Compound; Symmetry; System; Theory; Remark; Result; expt.
PdPt2; P-3m1; on the lattice of PdNi2; EAM (force field); without LO-TO splitting; top zone-centre optical mode 256 cm-1; -
33R-silicon carbide; -; +1.5% uniaxial strain along [11-20]; DFT (PBEsol); -; V/N 10 Å³ per atom; unstrained SiC (P3m1): volume 10.34 Å³/atom (diffraction)